CsCl-type IRb [Pm-3m, cubic]
functional: DFT (PBEsol)
elastic constant C44: 5.74 GPa
Poisson's ratio (Hill average): 0.261
longitudinal speed of sound in a polycrystal: 2.379 km/s
transverse speed of sound in a polycrystal: 1.353 km/s
elastic Debye temperature: 129.5 K
experiment: IRb (Fm-3m): Poisson's ratio = 0.31 (polycrystal, 298 K), longitudinal speed of sound = 2.24 km/s (298 K), transverse speed of sound = 1.198 km/s (298 K); IRb (NaCl structure, Fm-3m): Debye temperature = 108 K (298 K, from elastic constants, from room-temperature elastic constants)